Computed values

r2SCAN+D3 run on L10 platinum manganese (remark: in its own antiferromagnetic order) finished: net magnetic moment μ = 0.0 μB per atom
revPBE run on C14 Laves phase NbFe₂ (P6₃/mmc, hexagonal) finished: net magnetic moment μ = 0.4 μB per atom
PBE run on rhodochrosite (MnCO3) (R-3c) (remark: in its own antiferromagnetic order) finished: net magnetic moment μ = 0.0 μB per atom
HSE06+D3 run on honeycomb lithium iridate (remark: in its own antiferromagnetic order) finished: net magnetic moment μ = 0.0 μB per atom
r²SCAN run on corundum-type dititanium trioxide finished: net magnetic moment μ = 0.0 μB per atom
r2SCAN+D3 run on europium (Im3̄m, cubic) (remark: in its own antiferromagnetic order) finished: net magnetic moment μ = 0.0 μB per atom
BLYP run on K3Mo10O30 (C2/m) finished: net magnetic moment μ = 0.0 μB per atom
HSE06 run on HgCr2S4 (Fd-3m) finished: net magnetic moment μ = 0.9 μB per atom; vs experimental value: saturation moment per atom 0.8571 μB (2 K, SQUID magnetometry)